| Crystal | Space group | System | Functional | Remark | Maximum zone-center phonon frequency (no LO-TO splitting) [cm^-1] | experiment |
|---|---|---|---|---|---|---|
| 1T-NbSe2 | P-3m1 | +5.4% shear strain between [11-20] and [0001] | GFN1-xTB (tight binding) | without LO-TO splitting | 274 | - |
| Mg$_2$CdSn$_2$Te$_5$ | R3m | with the lattice vectors of Mg$_2$CdZn$_2$Te$_5$ | PET-MAD-S 1.6 (machine-learned potential) | without LO-TO splitting | 333 | - |
| L12 Ag$_3$Mg | - | - | EAM (force field) | without LO-TO splitting | 274 | - |
| Cs$_3$K$_2$AgSb$_2$ | R-3m | (0001) plane strained biaxially by -4.5% | DFT-PBEsol | without LO-TO splitting | 178 | - |
| V$_3$N | P6$_3$22 | - | DFT-r2SCAN | without LO-TO splitting | 682 | - |
| Mg$_2$Sc$_2$S$_2$Se$_3$ | P-3m1 | with the lattice vectors of Mg$_2$Ga$_2$S$_2$Se$_3$ | r2SCAN+D3(BJ) | without LO-TO splitting | 503 | - |
| CrGeN$_2$ | P6$_3$/mmc | - | PET-OMat-S (machine-learned potential) | without LO-TO splitting | 691 | - |
| Hg3S2Te | R3m | - | DFT-PBEsol | without LO-TO splitting | 266 | - |
| GeSe2 | C2221 | - | DFT-r2SCAN | without LO-TO splitting | 295 | - |
| Tl$_2$SiSe$_3$ | P-1 | (001) plane strained biaxially by -0.8% | SevenNet-0 (machine-learned potential) | without LO-TO splitting | 395 | - |
| Al$_3$AsSb$_2$ | Imm2 | - | DFT-r2SCAN | without LO-TO splitting | 345 | - |
| YZr$_2$N$_3$ | I4/mmm | (001) plane strained biaxially by -0.5% | DFT-PBEsol | without LO-TO splitting | 507 | - |
| GaAs | P4/nmm | - | r2SCAN+rVV10 | doubtful: it relaxed to a cell whose proportions differ from the given one's by over 8%; without LO-TO splitting | 270 | GaAs (F-43m): highest zone-centre phonon 267.5 cm⁻¹ (zone-centre TO phonon) |
| TcAgF$_6$ | R-3 | - | DFT-PBEsol | without LO-TO splitting | 609 | - |
| NbHf$_5$C$_6$ | P-3m1 | - | PET-OMAD-S (machine-learned potential) | without LO-TO splitting | 685 | - |
| CdHg$_3$ZnSe$_5$ | Imm2 | - | PET-OMAD-S (machine-learned potential) | without LO-TO splitting | 201 | - |